Simulation summary

PET-MAD-S 1.6+D3(BJ) (machine-learned potential) predicts that Zn₄Se₃SF₄ (P1, #1) has a ΔEf of -1.5 eV atom⁻¹.

optB88-vdW predicts that Pb3SnSeTe3 (P4/mmm) (+3% biaxial strain in the (001) plane) has a lowest q = 0 optical phonon frequency ν_opt (minus sign if imaginary) of -70.59 1/cm.

r²SCAN predicts that LaCuTe (P6̄m2, #187) has a calculated band gap of 0.0 eV.

MS2 predicts that ordered GaTe₀.₂₅Se₀.₂₅S₀.₅ (Cm, #8) (remark: doubtful: it includes the strain energy of another functional's geometry) has a mixing energy relative to Ga₂SeS and Ga₂TeS in the C2/m structure of 6.77 meV/atom.

SCAN+rVV10 gives YZr₂N₃ (P3̄m1, #164) a volume of 13 Å^3/atom.

HSE predicts that YNi₄Ge (Cmmm, #65) has a volume of 14 Å^3/atom.

GGA-PBEsol predicts that MgIn₂GeN₄ (I4̄2m, #121) has an elastic constant C13 of 122.4 GPa, an elastic constant C33 of 175.7 GPa, an elastic constant C44 of 100.1 GPa, a Poisson's ratio (Voigt–Reuss–Hill average) of 0.303, a polycrystalline longitudinal sound velocity of 6.271 km/s and a transverse sound velocity vt of the polycrystalline aggregate of 3.334 km/s.

PET-OMat-S (machine-learned potential) gives ferroelectric lithium metaniobate (R3c, #161) (pressurized to 12 GPa) a volume of 10 Å^3/atom. Experiment gives LiNbO3 (R3c) at ambient pressure a volume of 10.62 Å³/atom (293 K, diffraction).

EAM (force field) predicts that ordered Mo₀.₂₅W₀.₇₅ (Immm, #71) ((010)-plane biaxial strain: -1%) (remark: without LO-TO splitting) has a highest-frequency Γ mode without LO–TO splitting of 268 1/cm.

GGA-PBEsol gives LaCu2HgSi (I4mm) (on the lattice of LaZn2HgSi) a N(E) within ~0.2 eV of EF of 0.555 states/eV per atom.

r²SCAN gives ordered Rb₂S₀.₅Se₀.₅ (P4/mmm, #123) ((001)-plane biaxial strain: +1%) a lattice constant a of 5.645 Å, a lattice constant c of 7.861 Å, a crystal density of 3.003 g/cm3, an average nearest-neighbour interatomic distance of 3.419 Å, a min. Rb–1NN distance of 3.409 Å and a longest center-to-vertex distance in the Rb coordination polyhedron of 4.038 Å.

HSE12 gives Cu3AsS4 (P-43m) (+3% biaxial strain in the (111) plane) a lowest q = 0 optical phonon frequency ν_opt (minus sign if imaginary) of 51.80 1/cm.